formula; symmetry; system; method; remark; result; lab value
AgFe2GaTe4; Aem2; -; DFT (PBEsol); not the ground state; "mass density 6.026 g/cc; mean nearest-neighbor separation 2.573 Å; a-axis lattice constant 8.533 Å; unit-cell edge length b 8.541 Å; lattice parameter c 12.10 Å"; -
SmCuGe (samarium copper germanide); Cmcm, orthorhombic; -; DFT (PBEsol); -; "mass density 7.913 g/cc; mean nearest-neighbor separation 2.659 Å; a-axis lattice constant 4.205 Å; unit-cell edge length b 7.305 Å; lattice parameter c 7.830 Å; mean Cu-site bond distance (CN = 3) 2.431 Å"; -
NaBiPb₂O₆ (sodium bismuth lead oxide); P4mm, tetragonal; -; DFT (PBEsol); -; "mass density 7.823 g/cc; mean nearest-neighbor separation 2.138 Å; a-axis lattice constant 5.523 Å; lattice parameter c 5.166 Å; mean Pb-site bond distance (CN = 6) 2.298 Å"; -
PtPd₄Zn₅ intermetallic; P4/mmm, tetragonal; -; DFT (r2SCAN); -; "mass density 11.23 g/cc; mean nearest-neighbor separation 2.631 Å; a-axis lattice constant 3.092 Å; lattice parameter c 14.66 Å; mean Pt-site bond distance (CN = 8) 2.636 Å"; -
BaSrPb₂S₄ (barium strontium lead sulfide); P2/m, monoclinic; -; DFT (r2SCAN); -; "mass density 5.573 g/cc; mean nearest-neighbor separation 3.032 Å; a-axis lattice constant 7.476 Å; unit-cell edge length b 4.326 Å; lattice parameter c 7.501 Å; lattice parameter β (conventional cell) 109.5 °"; -
Co₂LaSiN; Cmcm, orthorhombic; -; DFT (r2SCAN); -; "mass density 7.188 g/cc; mean nearest-neighbor separation 2.086 Å; a-axis lattice constant 3.782 Å; unit-cell edge length b 10.84 Å; lattice parameter c 6.736 Å; mean first-shell distance at the Co site 1.817 Å"; -
MgZrS₂ (magnesium zirconium sulfide); P6₃/mmc, hexagonal; -; DFT (r2SCAN); -; "mass density 4.225 g/cc; mean nearest-neighbor separation 2.589 Å; a-axis lattice constant 3.561 Å; lattice parameter c 12.86 Å; mean S-site bond distance (CN = 6) 2.610 Å"; -
BaRh2Sn; Pmmn; -; DFT (r2SCAN); -; "mass density 7.764 g/cc; mean nearest-neighbor separation 2.812 Å; a-axis lattice constant 4.491 Å; unit-cell edge length b 7.058 Å; lattice parameter c 6.231 Å; min. NN distance for Rh 2.646 Å"; -
In₇P₄Sb₃; R3m, rhombohedral; -; DFT (r2SCAN); -; "mass density 5.175 g/cc; mean nearest-neighbor separation 2.627 Å; a-axis lattice constant 4.369 Å; lattice parameter c 75.28 Å; mean In-site bond distance (CN = 4) 2.684 Å"; -
C3H5P3O8; Cmc21; -; rVV10; -; "mass density 2.244 g/cc; mean nearest-neighbor separation 1.330 Å; a-axis lattice constant 16.63 Å; unit-cell edge length b 9.040 Å; lattice parameter c 5.157 Å; mean P-site bond distance (CN = 2) 1.511 Å"; -
Tl₃CdBi intermetallic; P2₁/m, monoclinic; -; DFT (PBEsol); -; "mass density 11.12 g/cc; mean nearest-neighbor separation 3.245 Å; a-axis lattice constant 5.146 Å; unit-cell edge length b 5.050 Å; lattice parameter c 11.03 Å; lattice parameter β (conventional cell) 103.1 °"; -
MoMn₂S₂Se₄; P3m1, trigonal; -; r²SCAN+rVV10; -; "mass density 5.294 g/cc; mean nearest-neighbor separation 2.468 Å; a-axis lattice constant 3.316 Å; lattice parameter c 19.29 Å; mean Mn-site bond distance (CN = 6) 2.483 Å"; -
Y₃AgCd₂ intermetallic; P-3m1, trigonal; -; DFT (r2SCAN); -; "mass density 6.551 g/cc; mean nearest-neighbor separation 3.184 Å; a-axis lattice constant 5.229 Å; lattice parameter c 6.417 Å; mean Ag-site bond distance (CN = 8) 3.189 Å"; -
YGa intermetallic; Cmcm, orthorhombic; -; DFT (PBEsol); -; "mass density 5.689 g/cc; mean nearest-neighbor separation 2.799 Å; a-axis lattice constant 4.286 Å; unit-cell edge length b 10.79 Å; lattice parameter c 4.003 Å; mean Ga-site bond distance (CN = 9) 2.958 Å"; a = 4.302, b = 10.86, c = 4.073 Å (diffraction, on the paper's own axes)
Hg₄ZnSe₅ (mercury zinc selenide); R-3m, rhombohedral; -; DFT (r2SCAN); -; "mass density 9.214 g/cc; mean nearest-neighbor separation 2.811 Å; a-axis lattice constant 3.994 Å; lattice parameter c 49.41 Å; mean Hg-site bond distance (CN = 6) 2.868 Å"; -
Sr₂InBi₅ intermetallic; Cmmm, orthorhombic; -; DFT (r2SCAN); -; "mass density 8.742 g/cc; mean nearest-neighbor separation 3.490 Å; a-axis lattice constant 9.732 Å; unit-cell edge length b 10.27 Å; lattice parameter c 5.075 Å; min. NN distance for Bi 3.437 Å"; -
Al₆PdCuLa₆Si₄; P-62m, hexagonal; -; DFT (r2SCAN); -; "mass density 5.304 g/cc; mean nearest-neighbor separation 2.850 Å; a-axis lattice constant 7.224 Å; lattice parameter c 8.850 Å; mean Pd-site bond distance (CN = 9) 2.827 Å"; -
Ni3Pt9Al4; Amm2; -; DFT (r2SCAN); -; "mass density 15.26 g/cc; mean nearest-neighbor separation 2.566 Å; a-axis lattice constant 7.903 Å; unit-cell edge length b 7.592 Å; lattice parameter c 7.399 Å; mean first-shell distance at the Ni site 2.701 Å"; -
VRe8; I4/mmm; -; DFT (r2SCAN); -; "mass density 19.44 g/cc; mean nearest-neighbor separation 2.642 Å; a-axis lattice constant 9.265 Å; lattice parameter c 3.065 Å; mean Re-site bond distance (CN = 8) 2.674 Å"; -
MgPb₂STeSe; Cm, monoclinic; -; DFT (PBEsol); -; "mass density 7.030 g/cc; mean nearest-neighbor separation 2.847 Å; a-axis lattice constant 21.87 Å; unit-cell edge length b 4.142 Å; lattice parameter c 7.481 Å; lattice parameter β (conventional cell) 109.2 °"; -
Cd₄SSe₃; Pmm2, orthorhombic; -; DFT (r2SCAN); -; "mass density 5.340 g/cc; mean nearest-neighbor separation 2.602 Å; a-axis lattice constant 4.292 Å; unit-cell edge length b 8.590 Å; lattice parameter c 6.062 Å; mean Cd-site bond distance (CN = 4) 2.628 Å"; -
Sn₂H₄O₂SSe; Pc, monoclinic; -; r²SCAN+rVV10; -; "mass density 3.963 g/cc; mean nearest-neighbor separation 1.735 Å; a-axis lattice constant 5.942 Å; unit-cell edge length b 6.366 Å; lattice parameter c 9.015 Å; lattice parameter β (conventional cell) 109.1 °"; -
CrSbF6; R-3; -; DFT (r2SCAN); -; "mass density 4.214 g/cc; mean nearest-neighbor separation 1.952 Å; a-axis lattice constant 5.222 Å; lattice parameter c 14.41 Å; mean Cr-site bond distance (CN = 6) 1.918 Å"; -
La2NiAs; Pnma; -; DFT (r2SCAN); -; "mass density 6.883 g/cc; mean nearest-neighbor separation 2.674 Å; a-axis lattice constant 7.903 Å; unit-cell edge length b 4.393 Å; lattice parameter c 11.44 Å; mean first-shell distance at the As site 2.527 Å"; -
SnHgAg₂STe₃; Cc, monoclinic; -; DFT (r2SCAN); -; "mass density 6.267 g/cc; mean nearest-neighbor separation 2.626 Å; a-axis lattice constant 12.49 Å; unit-cell edge length b 9.028 Å; lattice parameter c 8.927 Å; lattice parameter β (conventional cell) 90.98 °"; -
A15 AuV₃; -; uniaxially strained by -0.5% along [001]; DFT (r2SCAN); -; "mass density 10.24 g/cc; mean nearest-neighbor separation 2.486 Å; shortest center-to-vertex distance in the Au coordination polyhedron 2.700 Å; maximum first-shell bond length around gold 2.709 Å; ⟨ε_⊥⟩ 0.117 %"; -
CsRbZnH4; Cmcm; -; DFT (PBEsol); -; "mass density 4.083 g/cc; mean nearest-neighbor separation 2.132 Å; a-axis lattice constant 5.777 Å; unit-cell edge length b 14.05 Å; lattice parameter c 5.769 Å; mean Zn-site bond distance (CN = 6) 1.938 Å"; -
Fe₃Co₃Cu₄ intermetallic; P3m1, trigonal; -; DFT (r2SCAN); -; "mass density 8.721 g/cc; mean nearest-neighbor separation 2.489 Å; a-axis lattice constant 2.505 Å; lattice parameter c 20.96 Å; mean Cu-site bond distance (CN = 12) 2.532 Å"; -
Zr₃Ru₂Pt intermetallic; P4/mmm, tetragonal; -; DFT (r2SCAN); -; "mass density 10.44 g/cc; mean nearest-neighbor separation 2.836 Å; a-axis lattice constant 3.249 Å; lattice parameter c 10.11 Å; mean Zr-site bond distance (CN = 14) 3.038 Å"; -
NbAg₃ intermetallic; Pm-3m, cubic; -; DFT (r2SCAN); -; "mass density 9.684 g/cc; mean nearest-neighbor separation 2.934 Å; a-axis lattice constant 4.149 Å; mean Nb-site bond distance (CN = 12) 2.934 Å"; -
SrLa₂Nb₂O₉ (strontium lanthanum niobium oxide); I4/mmm, tetragonal; -; hybrid DFT (HSE06); -; "mass density 5.930 g/cc; mean nearest-neighbor separation 2.106 Å; a-axis lattice constant 3.940 Å; lattice parameter c 25.09 Å; mean Sr-site bond distance (CN = 12) 2.761 Å"; -
BaSrSnS₄ (barium strontium tin sulfide); I4mm, tetragonal; -; hybrid DFT (HSE06); -; "mass density 4.163 g/cc; mean nearest-neighbor separation 2.635 Å; a-axis lattice constant 4.985 Å; lattice parameter c 15.15 Å; mean Sn-site bond distance (CN = 6) 2.501 Å"; -